- SiC (space group P-6m2): DFT (PBE) average volume per atom 9.1 Å³/atom [measured: SiC (R3m): volume 10.36 Å³/atom (diffraction)]
- ordered Hf0.5Zr0.5MoN2 (space group P-6m2), +1% biaxial strain in the (0001) plane: PET-OMat-S (machine-learned potential) average volume per atom 11.2 Å³/atom
- Ni3PtSi4 (space group R3): DFT (PBE) average volume per atom 12.5 Å³/atom
- ZnGeTi2O6 (space group R3): DFT (r2SCAN) average volume per atom 11.1 Å³/atom
- Al4GaInN6 (space group Cm): DFT (PBEsol) average volume per atom 11.4 Å³/atom
- TiVGeSi3 (space group C2), -0.8% uniaxial strain along [001]: PET-MAD-S 1.6 (machine-learned potential) average volume per atom 13.5 Å³/atom
- Al3P5N8 (space group Pmm2): rev-vdW-DF2 average volume per atom 12.0 Å³/atom
- ordered Hf0.6Zr0.4N (space group R-3m), -2% uniaxial strain along [1-100]: DFT (r2SCAN) average volume per atom 11.6 Å³/atom
- Pd3Co5Fe2 (space group P3m1): EAM (force field) average volume per atom 12.5 Å³/atom
- K3Mo2OBr10 (space group I4/mmm): MACE-MPA-0 (machine-learned potential) average volume per atom 33.4 Å³/atom
- V7Ta3Ge6 (space group P-62m), +1.5% biaxial strain in the (10-10) plane: DFT (PBE) average volume per atom 15.3 Å³/atom
- orthorhombic tridymite (SiO2) (space group C2221): BLYP average volume per atom 16.4 Å³/atom [measured: volume 15.08 Å³/atom (diffraction)]
- LiFeP2O7 (space group P21), +3% biaxial strain in the (001) plane: CHGNet 0.3.0 (machine-learned potential) average volume per atom 12.7 Å³/atom [measured: unstrained LiFeP2O7 (P21): volume 11.60 Å³/atom (diffraction)]
- ordered W0.5Mo0.5S2 (space group P-3m1): GFN1-xTB (tight binding) (remark: doubtful: it relaxed to a cell whose proportions differ from the given one's by over 8%) average volume per atom 17.3 Å³/atom
- Cd2SSe (space group R-3m): WC average volume per atom 21.1 Å³/atom
- TaMoPt4Si6 (space group Pm), +1.6% uniaxial strain along [001]: MACE-MPA-0 (machine-learned potential) average volume per atom 15.2 Å³/atom
- Ga2Ca (space group R-3m): DFT (PBEsol) average volume per atom 23.8 Å³/atom
- A15 GaV3 (space group Pm-3n), at 4 GPa: MACE-MPA-0 (machine-learned potential) average volume per atom 13.2 Å³/atom
- PbSn2Si (space group Pmm2), +0.75% biaxial strain in the (001) plane: LAK average volume per atom 35.1 Å³/atom
- RuSrO3 (space group Imma): DFT (PBE) average volume per atom 12.4 Å³/atom [measured: RuSrO3 (Pnma): volume 12.08 Å³/atom (diffraction)]
- SnSi2O6 (space group C222), +1% uniaxial strain along [010]: DFT (LDA) average volume per atom 15.8 Å³/atom
- Fe3Mn3Ge2 (space group R-3m): DFT (PBEsol) (remark: doubtful) average volume per atom 11.2 Å³/atom
- Al4In3P3As4 (space group R3m): GFN1-xTB (tight binding) average volume per atom 23.5 Å³/atom
- laitakarite (Bi4Se3) (space group R-3m), +3% biaxial strain in the (11-20) plane: PET-OMat-S+D3(BJ) (machine-learned potential) average volume per atom 30.8 Å³/atom [measured: unstrained Bi4Se3 (R-3m): volume 30.08 Å³/atom (diffraction)]